Simulation summary

When fcc barium metal (1 1 1) (7.1 Å slab) is calculated with r²SCAN, the E$_{vac}$ − E$_F$ is 2.27 eV. When Ba (Im-3m) is measured, the work function is 2.48 eV (polycrystal, photoelectric).
When a film, in (110) orientation, of PdFeMnSi (thickness: approx. 8 Å) is calculated with GGA-PBEsol, the E$_{vac}$ − E$_F$ is 4.76 eV.
We ran GGA-PBE on a two-dimensional crystal of 3R graphite (carbon) (2-layer stack) (remark: doubtful) and found that its E$_{vac}$ − E$_F$ is 4.28 eV. When C (graphene monolayer, P63/mmc) is measured, the work function is 4.4 eV (monolayer, UPS).
When a film, in (110) orientation, of Fe (iron) (approximately 14 Å thick, with Ni on the outermost Fe sites) is calculated with GGA-PBEsol, the E$_{vac}$ − E$_F$ is 4.87 eV.
We ran GGA-PBE on FeLiP (1 0 0) (P4/nmm, No. 129) (5.5 Å slab) (remark: doubtful) and found that its E$_{vac}$ − E$_F$ is 4.28 eV.
We ran revPBE on the (110) surface of Ta4SeS (P4mm) (9.4 Å film) and found that its E$_{vac}$ − E$_F$ is 4.02 eV.
When a two-dimensional crystal of Fe$_2$SeTe (P4mm, No. 99) (4-layer stack) is calculated with LDA (remark: doubtful), the E$_{vac}$ − E$_F$ is 4.27 eV.
When a (0 0 1)-oriented surface of TiN (titanium mononitride) (10.6 Å slab) is calculated with GGA-PBE, the E$_{vac}$ − E$_F$ is 2.92 eV. Experiment gives TiN (Fm-3m) a work function of 3.74 eV (approximate value).